ZrSb2 (Pnnm): theory against experiment

Volume: experiment: 24.13 Å³/atom (diffraction) | calculated: r2SCAN 24.77 Å³/atom; r²SCAN+rVV10 24.47 Å³/atom